According to SevenNet-l3i5 (machine-learned potential), Al2Ga2ZnMgO8 [Imm2] has an average volume per atom of 10.3 Å³/atom.

At the SevenNet-0 (machine-learned potential) level, Al2FePd6 [Fmmm] (remark: doubtful: it relaxed to a cell whose proportions differ from the given one's by over 8%) shows an average volume per atom of 14.6 Å³/atom.

According to PBEsol, InPt5Ge [P4/mmm] has a formation energy from the elements of -0.40 eV atom⁻¹.

According to PBEsol, AlCu4Mg3 [I4/mmm] has a DOS near EF (about ±0.2 eV) of 0.241 states/eV per atom.

According to r2SCAN, BaSeBr [Immm] (in the unit cell of BaSBr) has a calculated bandgap of 1.91 eV.

According to vdW-DF2, Al5As4Sb [I-4] (+0.75% uniaxial strain along [001]) has an electron effective mass m* of 0.07 m_0.

At the PET-OMat-S (machine-learned potential) level, CaNaSbCl6 [P312] (remark: without LO-TO splitting) shows a top zone-centre optical mode of 235 cm⁻¹.

At the HSE06 level, Sn2Ga4FeSc2 [I4/mmm] (remark: doubtful) shows a DOS near EF (about ±0.2 eV) of 0.198 states/eV per atom.

According to HSE06+D3(BJ), C12H12N2Te2 [P-1] has an electron effective mass m* of 1.14 m_0.

At the r2SCAN+SOC level, AlW2C [P6_3/mmc] shows an average volume per atom of 13.0 Å³/atom.

According to HSE06, IrBa2O4 [I4/mmm] ((001) biaxial strain, ε = +1%) has a calculated bandgap of 0.00 eV. In experiments on IrBa2O4 (I4/mmm), the band gap is 0.11 eV (film, 295 K, optical absorption edge).

At the PET-OMAD-S (machine-learned potential) level, Ga5InB2P8 [R3m] (+0.8% axial strain in the [0001] direction) shows an average volume per atom of 18.5 Å³/atom.

According to HSE06, ordered AlSb0.8As0.2 [R-3m] has an average volume per atom of 22.1 Å³/atom.

At the r2SCAN level, dolomite-type MgCdC2O6 [R-3] (-4.5% uniaxial strain along [11-20]) (remark: doubtful) shows a directional harmonic mean hole mass ⟨1/mh*⟩⁻¹ of 2.486 m_0.

At the TASK level, tetrachlorosilane (SiCl4) [I-43m] shows a calculated bandgap of 8.00 eV.

At the r2SCAN level, IrSi2 [Fm-3m] shows an elastic stiffness coefficient c44 of 39.13 GPa, a Voigt-Reuss-Hill Poisson ratio ν_VRH of 0.438, an aggregate compressional wave velocity VP of 5.090 km s⁻¹, a transverse acoustic velocity vT in polycrystalline form of 1.694 km s⁻¹ and an elastic-constant Debye temperature TD of 231.3 K.

According to r2SCAN, CoFeCaC2 [I-4m2] has an average volume per atom of 11.5 Å³/atom.

According to MS1, Pd4NiAuSn2 [Pmmm] (on the lattice of Pd4NiCuSn2) has a DOS near EF (about ±0.2 eV) of 0.382 states/eV per atom.

According to PBEsol, PuGe2 [C2/c] (+2.25% axial strain in the [001] direction) (remark: doubtful: the cells may differ in a second way, such as a distortion that only some of them made, so their differences needn't come from the stated change) has an average volume per atom of 20.6 Å³/atom. When unstrained PuGe2 (I41/amd) is measured, the volume is 19.36 Å³/atom (diffraction).

At the PET-OMat-S (machine-learned potential) level, FePdNi6 [P4/mmm] shows a bulk modulus B of 184 GPa.

According to PET-OMat-S (machine-learned potential), Mg2HgZnTe4 [R3m] has an average volume per atom of 33.8 Å³/atom.

According to r2SCAN+rVV10, Al4CuNi [C2/m] has a calculated bandgap of 0.00 eV.

At the MACE-MPA-0 (machine-learned potential) level, Ga5Mn2 [P4/mbm] ((110) biaxial strain, ε = +3.6%) shows an E_strained − E_unstrained of 19.60 meV atom⁻¹ and a mean in-plane stress σ∥ (positive = tensile) of 5.230 GPa.

According to PBEsol, lanthanum lutetium oxide (LaLuO3) [P3m1] (+0.75% axial strain in the [11-20] direction) (remark: without LO-TO splitting) has a top zone-centre optical mode of 517 cm⁻¹.

According to SOGGA11, Ta4RhSn [I422] has a formation energy from the elements of -0.08 eV atom⁻¹.

At the PBEsol level, Sn2PbSe3 [Immm] ((001) biaxial strain, ε = +0.75%) shows an E_strained − E_unstrained of 0.973 meV atom⁻¹ and a mean in-plane stress σ∥ (positive = tensile) of 0.761 GPa.

According to HSE06, Fr4Mg2Se3O [Cm] has a calculated Eg (direct) of 2.658 eV.

According to vdW-DF3-opt1, HfGe [Immm] has a DOS near EF (about ±0.2 eV) of 0.858 states/eV per atom and a Fermi velocity averaged over the Fermi surface of 3.693 10⁵ m/s.

At the PET-MAD-S 1.6 (machine-learned potential) level, Ca2GeS4 [P21/m] (+1.2% uniaxial strain along [001]) shows an E_strained − E_unstrained of 0.769 meV atom⁻¹ and a σ (uniaxial, tension positive) of 0.868 GPa.

At the SCAN level, TaHf4Se8Te2 [P3m1] (remark: doubtful: it includes the strain energy of another functional's geometry) shows a formation energy from the elements of -1.19 eV atom⁻¹.

At the PBEsol level, YAgSSe [P21] (at 2 GPa) shows an electron effective mass m* of 0.43 m_0.

At the PBEsol level, MnPSiO [Pmc2_1] shows a calculated bandgap of 0.00 eV.